Simulation summary

PBEsol gives CoSb6Te2 (P-62m, no. 189) a D(E_F) of 0.638 states/eV per atom. PET-OMAD-S (machine-learned potential) predicts that alpha-zirconium (ε_[0001] = +1%, uniaxial) (remark: without LO-TO splitting) has an ω_max(Γ) of 157 cm^-1. SevenNet-l3i5 (machine-learned potential) predicts that MgLaScO4 (I4mm) has a formation enthalpy of -3.0 eV per atom. LDA predicts that HfWO5 (I4mm) (remark: doubtful: it includes the strain energy of another functional's geometry) has a formation enthalpy of -2.8 eV per atom. PBEsol predicts that TiCoTe4 (P2/m, no. 10) has an electronic density of states near the Fermi level (within about 0.2 eV) of 0.528 states/eV per atom. RPBE gives CoSi (Fm-3m) an electronic density of states near the Fermi level (within about 0.2 eV) of 0.756 states/eV per atom and a mean Fermi speed of 4.284 10⁵ m/s. PBEsol gives SnSi5Ge6 (Pmm2) (-1.5% uniaxial strain along [010]) a theoretical lowest direct band-gap energy E_dir of 0.230 eV. rev-vdW-DF2 predicts that Pb4C3Ge (Amm2, no. 38) has a frequency of the lowest Γ-point optical mode (negative values denote imaginary frequencies) of 37.42 cm^-1. PBEsol gives SiGe9 (Imm2, no. 44) ((100) biaxial strain, ε = -1%) a longest center-to-vertex distance in the Si coordination polyhedron of 2.418 Å and a (100) out-of-plane strain of 0.499 %. PBEsol+U gives layered lithium cobaltate an average high-frequency dielectric constant of 5.935 and a directionally averaged long-wavelength refractive index of 2.436. PBEsol0 predicts that WMoS4 (P-6m2, no. 187) (under an applied pressure of 1.5 GPa) has a theoretical energy gap of 1.9 eV. When WMoS4 (alloy, P63/mmc) at ambient pressure is measured, the band gap is 1.4 eV (photoluminescence at ambient conditions). PBEsol gives HfZr3C4 (Pm-3m, no. 221) a volume of 13 A^3/atom. WC gives BaSnTi2O6 (P4mm, no. 99) a theoretical lowest direct band-gap energy E_dir of 2.013 eV. AM05 predicts that L12-ordered Fe3Au has a compression modulus of 185 GPa. PBEsol gives NaSnN (P63mc, no. 186) a volume of 17 A^3/atom. As measured, it has a volume of 17.44 Å³/atom (220 K, diffraction). vdW-DF-C09 gives In4Ga2AsSb5 (P3m1, no. 156) a formation enthalpy of -0.1 eV per atom.